vdW-DF3-opt2 predicts that Ca2Mg2SiGe (Cm) (remark: doubtful: it includes the strain energy of another functional's geometry) has an energy relative to the Pmc21 order of 0.039 meV/atom.
LAK gives MoBaSe3 (P6_3/mmc) (remark: doubtful) a density of states within about 0.2 eV of the Fermi level of 0.383 states/eV per atom.
rigid-ion Morse (force field) gives Zn2MgO3 (P-3m1) (biaxially strained by +1.6% in the (0001) plane, cell otherwise fixed) an energy relative to the unstrained cell of 6.203 meV/atom and a mean in-plane stress, positive in tension of 6.487 GPa.
PBEsol predicts that AlGaZn2 (C2/m) (biaxially strained by +2.4% in the (001) plane, cell otherwise fixed) (remark: doubtful: the k-mesh, or the interpolation on it, may be too coarse) has a density of states within about 0.2 eV of the Fermi level of 0.319 states/eV per atom and a mean Fermi velocity of 13.17 10⁵ m/s.
PBEsol predicts that HgPbS2 (P4/mmm) has a bulk modulus of 67 GPa.
r²SCAN gives Zn2Ni3Y3N2 (R-3m) a formation energy of -0.45 eV per atom.
HISS predicts that Sn3Ni3Cu (Cm) has a calculated band gap of 0.00 eV.
PBEsol predicts that Ce4Pt3GeIn2 (Amm2) has a density of 10.69 g/cm³, a mean distance to the nearest neighbour of 2.843 Å, a lattice constant a of 3.809 Å, a lattice constant b of 10.93 Å, a lattice constant c of 10.80 Å and a mean distance from the Ge site to its 9 nearest neighbours of 2.989 Å.
PBEsol+DMFT predicts that MoHfSe3Te (P3m1) has a largest lasting moment of a d shell in the paramagnet of 0.304 μB, a largest instantaneous moment of a d shell of 1.930 μB and a mass enhancement of the quasiparticles of 1.192.
r²SCAN gives Co3Ru2Si10 (R-3m) (under 7.5 GPa) a lattice constant a of 3.715 Å, a lattice constant c of 48.77 Å, a density of 5.639 g/cm³, a mean distance to the nearest neighbour of 2.298 Å, a shortest distance from Co to its first shell of neighbours of 2.220 Å and a longest distance from Co to its first shell of neighbours of 2.291 Å.
r²SCAN+D3(BJ) predicts that CTe2 (Cmce) (under 3 GPa) has a volume of 26.7 Å³ per atom.
HISS predicts that PdCo4Fe (P6/mmm) has a density of states within about 0.2 eV of the Fermi level of 0.322 states/eV per atom, a spin polarisation near the Fermi level of -36.33 % and a largest spin moment on one atom of 3.336 μB.
PBEsol predicts that ZrCdSi2O7 (C2) has a hole mass (harmonic mean over directions) of 2.157 m_e.
LDA predicts that PtAg2Sr2O2Se2 (I4/mmm) has a calculated band gap of 0.00 eV.
r²SCAN predicts that SnGe3Se4 (Pmmm) has a volume of 23.5 Å³ per atom.
PBEsol gives La2CuO4 (Cmce) a volume of 13.3 Å³ per atom. Measurements on it find a volume of 13.63 Å³/atom (diffraction).
PBEsol gives K4Li2AlGaP4 (I222) (+1.5% biaxial strain in the (001) plane) a volume of 23.0 Å³ per atom.
BEEF-vdW gives Ta3Ge (I-4) (+3% biaxial strain in the (001) plane) a calculated band gap of 0.00 eV. As measured, unstrained Ta3Ge (phase not stated) has a band gap of 0 eV (a metal, no gap).
r²SCAN predicts that CrBaLi2O4 (I-42m) (in the Li2SrCrO4 lattice) has a bulk modulus of 131 GPa.
SG4 predicts that AlAg7 (Fmmm) has a density of states within about 0.2 eV of the Fermi level of 0.287 states/eV per atom.
PBEsol predicts that Cr3Ge (Pm-3n) (-4.5% biaxial strain in the (111) plane, other dimensions held) has a calculated band gap of 0.00 eV. Experimentally, unstrained Cr3Ge (A15, Pm-3n) has a band gap of 0 eV (a metal, no gap).
PBEsol predicts that Ga3In5Te8 (Pm) (biaxially strained by +1.5% in the (001) plane, cell otherwise fixed) has a mean in-plane stress, positive in tension of 1.384 GPa.
MACE-MPA-0+D3(BJ) (machine-learned potential) gives Rb4SnPb3Br12 (I4/m) a volume of 38.4 Å³ per atom.
AK13 predicts that L12 SnPd3 ((111)-plane biaxial strain: -3%) has a reflectance at 589 nm of 69.11 %, a refractive index at 589 nm of 2.866, an extinction coefficient at 589 nm of 4.709, a refractive index at 193 nm of 1.408 and an extinction coefficient at 193 nm of 1.688.